Computed values

bcc Fe; r²SCAN; magnetization M 2.6 μ_B/atom; vs expt.: saturation moment per atom 2.219 μB (bcc)
MnFeNi<sub>2</sub> (Pmmm); AM05; magnetization M 0.0 μ_B/atom
NaFeO<sub>2</sub> (C2/m), +0.8% (100) biaxial strain; GGA-PBE; magnetization M 0.0 μ_B/atom; vs expt.: unstrained NaFeO2 (R-3m): saturation moment per atom 1.25 μB (in a saturating field, pulsed-field magnetization to 25 T)
TiNbCo<sub>6</sub> (P6<sub>3</sub>/mmc); GGA-PBE; magnetization M 0.6 μ_B/atom
CoSb2O6 (P42/mnm); GGA-PBEsol; magnetization M 0.3 μ_B/atom
BaCd<sub>2</sub>V<sub>2</sub>O<sub>8</sub> (R-3); r²SCAN; magnetization M 0.0 μ_B/atom
Co3Si2 (P-6m2), on the lattice of Ru3Si2; AM05; magnetization M 0.5 μ_B/atom
Mn<sub>3</sub>Ge (Pm-3m); LDA; magnetization M 1.2 μ_B/atom; vs expt.: Mn3Ge (D0_22, I4/mmm): saturation moment per atom 0.23 μB (298 K, composition Mn3.4Ge)
tetrataenite (NiFe); r²SCAN; magnetization M 1.8 μ_B/atom; vs expt.: Fe0.5Ni0.5 (alloy, Fm-3m): saturation moment per atom 1.65 μB (magnetisation)
trirutile Fe<sub>2</sub>TeO<sub>6</sub>, ferromagnetic; GGA-PBE; magnetization M 0.3 μ_B/atom
Fe<sub>3</sub>Sn (Fm-3m), magnetic moments reversed on every other (110) plane; GGA-PBE; magnetization M 0.0 μ_B/atom; vs expt.: Fe3Sn (P63/mmc): net moment 1.7 μB/atom (at 2 K, by SQUID magnetometry, on a single crystal)
Na<sub>2</sub>CoFeO<sub>4</sub> (P-3m1); r²SCAN; magnetization M 0.8 μ_B/atom
Co2NiIn (I4/mmm), +2.4% biaxial strain in the (001) plane; r²SCAN; magnetization M 1.0 μ_B/atom
BaNiGe (Pnma); GGA-PBE; magnetization M 0.0 μ_B/atom
YCoSn (Pnma); GGA-PBE; magnetization M 0.0 μ_B/atom
CaCo2Ge2 (I4/mmm), on the lattice of CaPd2Ge2; revPBE; magnetization M 0.2 μ_B/atom